Computed values

DFT (PBE) predicts that tetragonal tungsten disilicide (space group I4/mmm, No. 139) has a V/N of 13.7 A^3/atom. Measurements on it find a volume of 13.48 Å³/atom (diffraction). DFT-LDA predicts that trigonal ordered In₀.₇₅Ga₀.₂₅Se (space group P3m1, No. 156) (+1% uniaxial strain along [0001]) has a V/N of 27.4 A^3/atom. MACE-MPA-0 (machine-learned potential) gives tetragonal Mo₃Al₅ (space group P4/mmm, No. 123) a V/N of 15.1 A^3/atom. DFT (PBE) gives Al (space group Im-3m) a V/N of 16.9 A^3/atom. As measured, Al (Fm-3m) has a volume of 16.60 Å³/atom (diffraction). DFT (PBEsol) predicts that monoclinic In₄P₂AsSb (space group Pm, No. 6) (+0.75% uniaxial strain along [001]) has a V/N of 28.4 A^3/atom. r2SCAN meta-GGA predicts that pyrite-type platinum diarsenide has a V/N of 18.1 A^3/atom. In the lab, it shows a volume of 17.70 Å³/atom (diffraction). rigid-ion Morse (force field) gives tetragonal Ba₂ZrSnO₆ (space group P4/mmm, No. 123) (+3.6% biaxial strain in the (110) plane) a V/N of 15.2 A^3/atom. DFT (PBEsol) gives tetragonal BaFCl (space group P4/nmm, No. 129) a V/N of 22.5 A^3/atom. In the lab, it shows a volume of 23.56 Å³/atom (diffraction).